First-principles data

Crystal & Space group & Method & a-axis length [Å] & measured \\
\hline
LaTi2Al20 & Fd-3m & HSEsol & 14.608 & a = 14.771 Å (298 K, diffraction) \\